| compound | symmetry | method | result | experimental value |
|---|---|---|---|---|
| monoclinic B5 Cd1 K3 O10 | P2_1/c, no. 14 | BEEF-vdW | lattice constant a 7.753 angstrom; cell length b 19.713 angstrom; length of lattice vector c 8.498 angstrom; unit cell parameter beta 119.70 deg | - |
| alpha-diplatinum silicide | - | PBE | lattice constant a 3.973 angstrom; length of lattice vector c 6.006 angstrom | a = 3.93, c = 5.92 Å (ZrH2 type) |
| LaOs4Sb12 | Im-3 | rev-vdW-DF2 | lattice constant a 9.389 angstrom | a = 9.309 Å (filled skutterudite, powder X-ray diffraction) |
| half-Heusler MnNiSb | - | vdW-DF-cx | lattice constant a 5.840 angstrom | a = 5.92 Å (C1_b half-Heusler) |
| orthorhombic rubidium copper vanadium sulfide (Rb2CuVS4) | Fddd, no. 70 | vdW-DF2 | lattice constant a 5.596 angstrom; cell length b 13.651 angstrom; length of lattice vector c 23.848 angstrom | a = 5.448, b = 13.31, c = 23.431 Å (X-ray diffraction, on the paper's own axes) |
| AlB2-type TiB2 | P6/mmm | revPBE | lattice constant a 3.045 angstrom; length of lattice vector c 3.241 angstrom | a = 3.026, c = 3.213 Å (AlB2 type (C32), X-ray diffraction) |
| spinel cadmium indate | Fd-3m, no. 227 | revTPSS | lattice constant a 9.237 angstrom | a = 9.115 Å (spinel) |
| pyrite-type manganese diselenide | - | r2SCAN0 | lattice constant a 6.457 angstrom | a = 6.43 Å (cubic) |
| tetragonal strontium molybdate | - | LDA | lattice constant a 5.316 angstrom; length of lattice vector c 11.643 angstrom | a = 5.36, c = 11.94 Å (scheelite) |
| B2 NiGa | Pm-3m, no. 221 | revPBE+D3 | lattice constant a 2.868 angstrom | a = 2.88 Å (CsCl type) |
| orthorhombic cesium yttrium mercury selenide (CsYHgSe3) | Cmcm, no. 63 | rVV10 | lattice constant a 4.304 angstrom; cell length b 15.874 angstrom; length of lattice vector c 11.187 angstrom | a = 4.223, b = 15.839, c = 10.997 Å (153 K, diffraction, on the paper's own axes) |
| orthorhombic iron orthotitanate | Imma, no. 74 | revPBE | lattice constant a 5.919 angstrom; cell length b 6.055 angstrom; length of lattice vector c 8.664 angstrom | - |
| monoclinic zirconium triselenide | P2_1/m, no. 11 | SCAN | lattice constant a 5.451 angstrom; cell length b 3.774 angstrom; length of lattice vector c 9.695 angstrom; unit cell parameter beta 97.73 deg | a = 5.415, b = 3.753, c = 9.473 Å (295 K, powder X-ray diffraction, on the paper's own axes) |
| hexagonal hafnium diboride | - | AM05 | lattice constant a 3.127 angstrom; length of lattice vector c 3.444 angstrom | a = 3.142, c = 3.477 Å (AlB2 type) |
| alpha-hafnium | - | RPBE | lattice constant a 3.233 angstrom; length of lattice vector c 5.114 angstrom | a = 3.19, c = 5.05 Å (hcp) |
| Cs2AgBiBr6 | Fm-3m | PBE | lattice constant a 11.478 angstrom | a = 11.278 Å (cubic double perovskite, 300 K, neutron powder diffraction) |
| cubic GaMo4S8 | - | BLYP | lattice constant a 10.032 angstrom | a = 9.74 Å (diffraction) |
| monoclinic lead sesquioxide | P2_1/c, no. 14 | PBE | lattice constant a 7.701 angstrom; cell length b 5.761 angstrom; length of lattice vector c 7.968 angstrom; unit cell parameter beta 112.68 deg | - |
| h-YMO | P6_3cm, no. 185 | RPBE | lattice constant a 6.218 angstrom; length of lattice vector c 11.576 angstrom | a = 6.128, c = 11.411 Å (180 K, diffraction) |
| tetragonal Mo5Si3 | I4/mcm | r2SCAN+rVV10 | lattice constant a 9.624 angstrom; length of lattice vector c 4.884 angstrom | a = 9.642, c = 4.905 Å (W5Si3 type) |
| cryolite (sodium aluminum fluoride) | - | r2SCAN | lattice constant a 5.342 angstrom; cell length b 5.575 angstrom; length of lattice vector c 9.336 angstrom; unit cell parameter beta 124.56 deg | a = 5.392, b = 5.601, c = 7.756 Å (monoclinic alpha phase, powder, 5 K, P21/n setting, neutron diffraction, on the paper's own axes) |
| cubic magnesium nickel carbide (MgNi3C) | Pm-3m, no. 221 | vdW-DF3-opt2 | lattice constant a 3.797 angstrom | a = 3.811 Å (cubic antiperovskite) |
| CrF3 | R-3c | rev-vdW-DF2 | lattice constant a 4.933 angstrom; length of lattice vector c 13.311 angstrom | a = 4.98, c = 13.22 Å (trigonal) |
| A15 Mo3Al | - | r2SCAN | lattice constant a 4.946 angstrom | a = 4.95 Å (A15) |
| cubic sodium telluride | Fm-3m, no. 225 | LAK | lattice constant a 7.276 angstrom | a = 7.329 Å (antifluorite) |
| TlSe-type thallium monosulfide | - | vdW-DF2 | lattice constant a 8.199 angstrom; length of lattice vector c 7.227 angstrom | a = 7.77, c = 6.79 Å (TlSe type, polycrystal, X-ray diffraction) |
| D024 ZrPd3 | - | PBE+D3 | lattice constant a 5.614 angstrom; length of lattice vector c 9.226 angstrom | a = 5.612, c = 9.235 Å (DO24) |
| rock-salt calcium selenide | Fm-3m, no. 225 | r2SCAN | lattice constant a 5.932 angstrom | a = 5.932 Å (powder, X-ray diffraction) |
| L12 LuPt3 | Pm-3m, no. 221 | LDA | lattice constant a 3.992 angstrom | a = 4.027 Å (diffraction) |
| hexagonal chromium gallium carbide | P6_3/mmc, no. 194 | SCAN | lattice constant a 2.954 angstrom; length of lattice vector c 12.427 angstrom | a = 2.88, c = 12.61 Å (MAX phase) |
| cubic spinel cadmium chromite | - | PBE | lattice constant a 8.673 angstrom | a = 8.596 Å (spinel) |
| α-Ta5Si3 | I4/mcm | r2SCAN | lattice constant a 6.528 angstrom; length of lattice vector c 11.855 angstrom | a = 6.513 Å (T2, tetragonal) |